Simulation summary

| Formula | Space group | System | Functional | Remark | Result | lab value |
|---|---|---|---|---|---|---|
| rhombohedral ordered Ga0.5Al1.5O3 | R3 | - | PBE+D4 | - | calculated largest Eg near the Fermi energy 4.835 eV; calculated highest occupied to lowest unoccupied eigenvalue gap 4.835 eV | Ga0.5Al1.5O3 (alloy, R-3c): band gap 7.88 eV (film, XPS energy-loss onset) |
| monoclinic Ga6P5As | Cm | - | PBEsol | - | calculated largest Eg near the Fermi energy 0.630 eV; calculated highest occupied to lowest unoccupied eigenvalue gap 0.630 eV | - |
| cubic ordered Sc0.75Al0.25N | P-43m | neutral missing nitrogen atom, 32-atom supercell | HSE06 | doubtful: a missing or small moment may come from starting with too little spin, or none | calculated largest Eg near the Fermi energy 1.481 eV; calculated highest occupied to lowest unoccupied eigenvalue gap 0.000 eV; total spin moment ms of the cell 0.000 Bohr magnetons; maximum atom-resolved spin moment 0.000 Bohr magnetons | - |
| cubic C | Fd-3m | - | r2SCAN | - | calculated largest Eg near the Fermi energy 4.312 eV; calculated highest occupied to lowest unoccupied eigenvalue gap 4.312 eV | band gap 5.5 eV (diamond) |
| trigonal ordered In0.25Ga0.75Se | P3m1 | silicon substitutional on indium, 1/4 substitution | PBEsol+D3 | - | calculated largest Eg near the Fermi energy 0.569 eV; calculated highest occupied to lowest unoccupied eigenvalue gap 0.000 eV | - |
| orthorhombic ordered Ge0.25Si0.75O2 | Cmmm | - | PBEsol | - | calculated largest Eg near the Fermi energy 3.509 eV; calculated highest occupied to lowest unoccupied eigenvalue gap 3.509 eV | - |
| α-Ga4GeO8 | - | neutral oxygen self-interstitial, 26-atom supercell | PBE | - | calculated largest Eg near the Fermi energy 1.455 eV; calculated highest occupied to lowest unoccupied eigenvalue gap 1.455 eV | - |
| rock-salt InN | Fm-3m | - | PBE0+D3(BJ)-ATM | - | calculated largest Eg near the Fermi energy 1.680 eV; calculated highest occupied to lowest unoccupied eigenvalue gap 1.680 eV | InN (wurtzite, P63mc): band gap 0.69 eV (0 K) |
| orthorhombic Mo2SBr2 | Cmcm | chlorine substitutional on bromine (2-fold site), 1/12 substitution | HSE06@PBE | - | calculated largest Eg near the Fermi energy 1.825 eV; calculated highest occupied to lowest unoccupied eigenvalue gap 1.825 eV | Mo2SBr2 (Cmcm): band gap 1.64 eV (single crystal, direct, freshly cleaved bulk crystal surface, p-type, scanning tunneling spectroscopy) |
| trigonal AlGa2In3N6 | P3m1 | neutral missing indium atom (site 1 of 3), 36-atom supercell | LAK | - | calculated largest Eg near the Fermi energy 0.265 eV; calculated highest occupied to lowest unoccupied eigenvalue gap 0.265 eV | - |
| InGaAlP3 | P3m1 | - | HSE06@PBE | - | calculated largest Eg near the Fermi energy 1.690 eV; calculated highest occupied to lowest unoccupied eigenvalue gap 1.690 eV | - |
| GaBN2 | P3m1 | neutral B vacancy, 36-atom cell | r2SCAN | doubtful: the moment doesn't fit the electron count, so bands are partly filled on this k-mesh | calculated largest Eg near the Fermi energy 2.957 eV; calculated highest occupied to lowest unoccupied eigenvalue gap 0.000 eV | - |
| hexagonal CdNa8Sb3 | P-6 | far configuration | r2SCAN | - | calculated largest Eg near the Fermi energy 0.334 eV; calculated highest occupied to lowest unoccupied eigenvalue gap 0.000 eV | - |
| Cd2SSe | P-4m2 | As substituting for Se, 1 in 8 | PBE | - | calculated largest Eg near the Fermi energy 0.492 eV; calculated highest occupied to lowest unoccupied eigenvalue gap 0.000 eV | - |
| Hf3S4Se2 | - | neutral antisite selenium on the sulfur sublattice (site 2 of 4) in a sheet, 27-atom supercell | MS2 | - | calculated largest Eg near the Fermi energy 1.099 eV; calculated highest occupied to lowest unoccupied eigenvalue gap 1.099 eV | - |
| 6H-SiC | P6_3mc | arsenic substitutional on carbon (site 2 of 3), doped with 4.17% arsenic | PBE | - | calculated largest Eg near the Fermi energy 0.337 eV; calculated highest occupied to lowest unoccupied eigenvalue gap 0.000 eV | undoped SiC (6H, P63mc): band gap 3.0 eV (indirect) |